At the r2SCAN level, tetragonal WPt₄Ir₃ (I4/mmm) shows a ρ_calc of 21.47 g cm⁻³, a mean nearest-neighbour distance of 2.729 Å, an a-axis lattice constant of 3.898 Å, a lattice parameter c of 15.69 Å and a mean bond length between the Ir site and its 12 nearest neighbours of 2.772 Å. At the HSE06 level, monoclinic InAlO₂ (Cm) shows a ρ_calc of 3.871 g cm⁻³, a mean nearest-neighbour distance of 1.888 Å, an a-axis lattice constant of 5.051 Å, a unit-cell parameter b of 13.53 Å, a lattice parameter c of 5.032 Å and a cell angle beta (conventional cell) of 119.8 degrees. At the r2SCAN level, rhombohedral InGaAl₃Sb₅ (R3m) (R3m order with 21% unlike pairs) shows a ρ_calc of 4.763 g cm⁻³, a mean nearest-neighbour distance of 2.683 Å, an a-axis lattice constant of 4.417 Å and a lattice parameter c of 108.2 Å. According to r2SCAN, tetragonal Li₄ZrS₄ (I4̄2m) has a ρ_calc of 2.083 g cm⁻³, a mean nearest-neighbour distance of 2.438 Å, an a-axis lattice constant of 6.015 Å, a lattice parameter c of 10.89 Å and a mean bond length between the Li site and its 4 nearest neighbours of 2.546 Å. At the rev-vdW-DF2 level, rhombohedral Ni₂SSe₂ (R3̄m) shows a ρ_calc of 6.359 g cm⁻³, a mean nearest-neighbour distance of 2.369 Å, an a-axis lattice constant of 3.464 Å, a lattice parameter c of 23.18 Å and a mean bond length between the Ni site and its 6 nearest neighbours of 2.401 Å. According to rVV10, orthorhombic C₆H₄FN₃ (Fdd2) has a ρ_calc of 1.564 g cm⁻³, a mean nearest-neighbour distance of 1.202 Å, an a-axis lattice constant of 14.08 Å, a unit-cell parameter b of 22.38 Å, a lattice parameter c of 7.390 Å and an average first-shell bond length around the F site of 1.386 Å. According to r2SCAN, rhombohedral Ta₂Al₃Ti₂ (R3̄m) has a ρ_calc of 7.787 g cm⁻³, a mean nearest-neighbour distance of 2.686 Å, an a-axis lattice constant of 4.570 Å, a lattice parameter c of 19.05 Å and a mean bond length between the Al site and its 8 nearest neighbours of 2.772 Å. At the HSE06 level, orthorhombic Mg₃HgTeSe₃ (Ima2) shows a ρ_calc of 4.616 g cm⁻³, a mean nearest-neighbour distance of 2.611 Å, an a-axis lattice constant of 8.654 Å, a unit-cell parameter b of 8.658 Å and a lattice parameter c of 12.25 Å. As measured, MnPd2Ga (Fm-3m) has a = 6.164 Å (130 K, powder X-ray diffraction). At the r2SCAN level, cubic MnPd₂Ga (Fm3̄m) shows a ρ_calc of 9.568 g cm⁻³, a mean nearest-neighbour distance of 2.669 Å, an a-axis lattice constant of 6.165 Å and a mean bond length between the Pd site and its 8 nearest neighbours of 2.669 Å. At the r2SCAN level, cubic Sr₄Ga₆O₁₂S (I4̄3m) (+1.5% biaxial strain in the (001) plane) shows a ρ_calc of 3.801 g cm⁻³, a mean nearest-neighbour distance of 1.995 Å, a shortest bond length from O to its first coordination sphere of 1.841 Å, a distance from O to its farthest first-shell neighbor of 1.846 Å and a strain perpendicular to the (001) plane of -2.183 %. According to PBEsol, orthorhombic NdNiAl₂ (Cmcm) has a ρ_calc of 5.844 g cm⁻³, a mean nearest-neighbour distance of 2.519 Å, an a-axis lattice constant of 4.057 Å, a unit-cell parameter b of 10.43 Å, a lattice parameter c of 6.902 Å and a mean bond length between the Nd site and its 13 nearest neighbours of 3.197 Å. At the PBEsol level, CoAg2Sb8 (P-1) shows a ρ_calc of 7.832 g cm⁻³, a mean nearest-neighbour distance of 2.608 Å, an a-axis lattice constant of 5.637 Å, a unit-cell parameter b of 6.618 Å, a lattice parameter c of 7.567 Å and a mean bond length between the Ag site and its 7 nearest neighbours of 2.904 Å.